Within PBE, Sn5Si3 (space group P-43m) (remark: doubtful) is found to have a frequency of the lowest Γ-point optical mode (negative values denote imaginary frequencies) of 51.24 cm^-1.

Mg3SSe2 (space group P3m1) was studied in PBEsol, where its V/N equals 25 Å3/atom.

AlScN₂ (space group P4/mmm) (under biaxial strain of +1.6% in the (110) plane, other dimensions fixed) was studied in LDA, where its CBM effective mass equals 0.19 m_e.

Within HSE06@PBE, Ge₂SbAsS₅ (space group P3m1) is found to have a calculated band gap E_g of 0.8 eV.

Within PBEsol, Ti₅NbO₁₂ (space group C2/m) (-0.8% (001) biaxial strain) (remark: doubtful: the average over energy may be far from the value at the Fermi level itself, and can even change the other way) is found to have a D(E) averaged from about 0.4 eV below to about 0.4 eV above E_F of 0.274 states/eV per atom.

In₂AsP (space group P2₁/m) was studied in PET-MAD-S 1.6 (machine-learned potential) (remark: without LO-TO splitting), where its maximum zone-center phonon frequency (no LO-TO splitting) equals 446 cm^-1.

Within PBEsol, a sheet of YF is found to have a nearest-neighbor distance averaged over all atoms of 2.348 angstrom, a geometric thickness (center to center of the outermost atoms) of 5.074 angstrom, a unit-cell parameter a of 3.569 angstrom and an average of the 3 shortest interatomic distances from the F site of 2.348 angstrom.

GePdO₂ (space group P4/mmm) was studied in MACE-MPA-0 (machine-learned potential), where its V/N equals 12 Å3/atom.

Within SevenNet-l3i5 (machine-learned potential), cubic perovskite PbSnO3 (space group Pm-3m) (at 3 GPa) is found to have a frequency of the lowest Γ-point optical mode (negative values denote imaginary frequencies) of -106.4 cm^-1.

Within LDA, GaInHgTe₄ (space group I-4) (+1.5% (001) biaxial strain) is found to have a hole effective mass (harmonic mean over directions) of 0.136 m_e.

Within PBE+SOC, BiInCu₆ (space group Pmm2) (+2.4% (001) biaxial strain) is found to have a calculated band gap E_g of 0.0 eV.

When ScNaO2 (R-3m) at ambient pressure is measured, the volume is 11.77 Å³/atom (diffraction). Within PBEsol, ScNaO₂ (space group I4₁/amd) (at 4.5 GPa) is found to have a V/N of 11 Å3/atom.

VTaH (space group Cm) (-2% (001) biaxial strain) was studied in r2SCAN, where its D(E) averaged from about 0.2 eV below to about 0.2 eV above E_F equals 0.573 states/eV per atom and its mean Fermi velocity ⟨v_F⟩ equals 4.679 10⁵ m/s.

InScYN₃ (space group P3m1) was studied in LDA, where its E_form equals -1.4 eV atom⁻¹.

Within MACE-MPA-0 (machine-learned potential), titanium orthosilicate (TiSiO₄) (space group Cmmm) is found to have a bulk modulus B of 249 GPa.

Mg2VO4 (space group Fd-3m) (+2.4% shear strain between [001] and [110]) was studied in LDA, where its magnetization M equals 0.1 μB per atom.

When unstrained GaAs (F-43m) is measured, the volume is 22.59 Å³/atom (diffraction). Within PBE+D3, gallium(III) arsenide (GaAs) (+2% (110) biaxial strain) is found to have a V/N of 25 Å3/atom.

Experiment gives TiCo2Sn (Fm-3m) a volume of 14.02 Å³/atom (diffraction). Heusler TiCo2Sn (space group Fm-3m) was studied in PBEsol, where its V/N equals 14 Å3/atom.

Within PET-OMat-S (machine-learned potential), Ga₃Ta₂Hf₃ (space group P6₃/mcm) is found to have an E_form of -0.4 eV atom⁻¹.

Measurements on PtCo (tetragonal, P4/mmm) at ambient pressure find a saturation moment per atom of 1.18 μB. Within PBE, PtCo (space group Pm-3m) (at 6 GPa) is found to have a magnetization M of 1.1 μB per atom.

Within PET-MAD-S 1.6 (machine-learned potential), CdSiN₂ (space group P3m1) (at 3 GPa) is found to have a V/N of 12 Å3/atom.

Experimentally, Al2O3 (C2/m) has a = 11.854, b = 2.904, c = 5.622 Å (neutron powder diffraction, on the paper's own axes). Experimentally, unstrained Al2O3 (θ, monoclinic, C2/m) has a density of 3.56 g/cm³. theta-aluminium oxide ([010] axis strained uniaxially by +3%) was studied in PBE, where its unit-cell parameter a equals 11.77 angstrom, its b equals 3.029 angstrom, its unit-cell edge length c equals 5.677 angstrom, its density equals 3.453 g/cm³, its nearest-neighbor distance averaged over all atoms equals 1.805 angstrom and its d_min(Al–first shell) equals 1.773 angstrom.

Zn₂CuO₃ (space group R3) (at 5 GPa) was studied in PBEsol, where its unit-cell parameter a equals 5.490 angstrom, its unit-cell edge length c equals 15.59 angstrom, its density equals 5.931 g/cm³, its nearest-neighbor distance averaged over all atoms equals 1.933 angstrom and its average of the 4 shortest interatomic distances from the Cu site equals 1.939 angstrom.

Within rSCAN, AgCo (space group P3m1) (ferromagnetic) is found to have a magnetization M of 0.9 μB per atom.